Calculated properties

DFT-r2SCAN gives Np2S5 (space group P42/nmc) (remark: doubtful: it includes the strain energy of another functional's geometry) a formation energy of -1.52 eV atom⁻¹.

EAM (force field) predicts that Cu5Al7 (space group No. 38) has a cell volume per atom of 14.9 Å3/atom.

SevenNet-0 (machine-learned potential) gives CoMn2TaO6 (space group P1) (remark: without LO-TO splitting) a highest phonon wavenumber at q = 0 (without LO–TO splitting) of 692 cm⁻¹.

TM predicts that Ti3HfO (space group Pm-3m) has a formation energy of -1.12 eV atom⁻¹.

DFT-r2SCAN gives Hf3V2Se9Te (space group No. 156) a net magnetic moment μ of 0.15 Bohr magnetons per atom.

DFT-PBEsol gives Ga2Si2O7 (space group No. 12) a cell volume per atom of 10.4 Å3/atom.

MACE-MPA-0 (machine-learned potential) gives CrPt5 (space group No. 65) a formation energy of -0.19 eV atom⁻¹.

Stillinger-Weber (force field) predicts that ordered HgS0.5Se0.5 (space group No. 156) has an elastic tensor component C44 of 19.19 GPa, a ν_VRH of 0.340, a longitudinal wave speed cL in a polycrystal of 3.314 km s⁻¹, a polycrystalline shear wave velocity of 1.631 km s⁻¹ and a Debye temperature from elastic constants of 182.8 K.

DFT-PBEsol predicts that LiCuSe (space group No. 194) has an elastic tensor component C33 of 38.07 GPa, an elastic tensor component C44 of 9.85 GPa, a ν_VRH of 0.348, a longitudinal wave speed cL in a polycrystal of 3.833 km s⁻¹, a polycrystalline shear wave velocity of 1.851 km s⁻¹ and a Debye temperature from elastic constants of 244.6 K.

PBEsol+DMFT gives Co3Sb (space group No. 221) a highest long-lived on-site d-electron moment in the paramagnetic (PM) phase of 0.437 μ_B, a highest instantaneous on-site magnetic moment of the d electrons of 1.460 μ_B and a mass enhancement m*/m of 1.858.

DFT (LDA) predicts that TiTaIrNi5 (space group No. 25) ((010) biaxial strain, ε = -1.5%) (remark: doubtful: the average over energy may be far from the value at the Fermi level itself, and can even change the other way) has an average DOS within approximately ±0.2 eV of the Fermi level of 0.371 states/eV per atom.

PBEsol+SOC gives ordered In0.5Al0.5S0.25Te0.75 (space group No. 156) a calculated E_gap of 0.38 eV.

DFT-r2SCAN predicts that RhNi3Cu4 (space group No. 139) (at a pressure of 5 GPa) has a cell volume per atom of 11.2 Å3/atom.

PET-OMat-S (machine-learned potential) predicts that ordered Sn0.8Ge0.2Se (space group No. 79) (remark: without LO-TO splitting) has a highest phonon wavenumber at q = 0 (without LO–TO splitting) of 151 cm⁻¹.

DFT-r2SCAN predicts that NiPdSn8 (space group No. 21) (remark: doubtful) has an average DOS within approximately ±0.2 eV of the Fermi level of 0.346 states/eV per atom.

In the lab, unstrained C18H10Cl2O2S2 (P-1) shows an optical gap of 2.08 eV (295 K, optical spectroscopy). HSE06+D3 gives C18H10Cl2O2S2 (space group No. 2) (under uniaxial strain of -1.5% in the [100] direction) a calculated lowest direct band-gap energy E_dir of 2.050 eV, a strain energy Es of 0.204 meV/atom and a uniaxial stress σ (positive in tension) of -0.192 GPa.